{"formula": "Li2SiS3", "sg": "Cc", "xc": "HSEsol+SOC", "volume [Å³/atom]": 19.0}
{"formula": "CdPbF6", "sg": "R-3", "xc": "optB88-vdW", "energy of formation [eV/atom]": -2.16}
{"formula": "chalcopyrite zinc tin diarsenide", "case": "(001) in-plane biaxial strain of -0.5%", "xc": "HSE", "lowest optical phonon at the zone centre (negative if imaginary) [cm⁻¹]": 65.90}
{"formula": "Ba3STe2", "sg": "P-3m1", "xc": "HSE", "calculated smallest direct gap [eV]": 2.724}
{"formula": "Mo", "sg": "Im-3m", "case": "+1% uniaxial strain along [110], other dimensions held", "xc": "GGA-PBEsol", "density of states within about 0.2 eV of the Fermi level [states/eV per atom]": 0.622, "mean Fermi velocity [10⁵ m/s]": 7.967, "Drude plasma energy (mean over directions) [eV]": 8.707, "resistivity times mean free path, ρλ (mean over directions) [10⁻¹⁶ Ω m²]": 5.998, "energy relative to the unstrained cell [meV/atom]": 2.209, "uniaxial stress, positive in tension [GPa]": 4.435, "experimental value": "Mo (Im-3m): product of resistivity and mean free path = 6.2 10⁻¹⁶ Ω m² (film, 295 K, by Fuchs' model, Fuchs-Sondheimer fit of resistivity against thickness); unstrained Mo (Im-3m): plasma energy = 5.78 eV (from infrared Drude fit, optical)"}
{"formula": "Mg3HgO4", "sg": "Pmm2", "xc": "PET-OMat-S (machine-learned potential)", "remark": "without LO-TO splitting", "top optical phonon [cm-1]": 582}
{"formula": "ordered Cd0.875Zn0.125Se", "sg": "P3m1", "xc": "SG4", "hole mass (harmonic mean over directions) [m_e]": 0.191}
{"formula": "CuAgHgSiTe4", "sg": "I-4", "xc": "r²SCAN", "highest zone-centre vibration of the computed cell [cm⁻¹]": 342.4, "energy of mixing from Cu2HgSiTe4 and Ag2HgSiTe4 in the I-42m structure [meV/atom]": 0.252}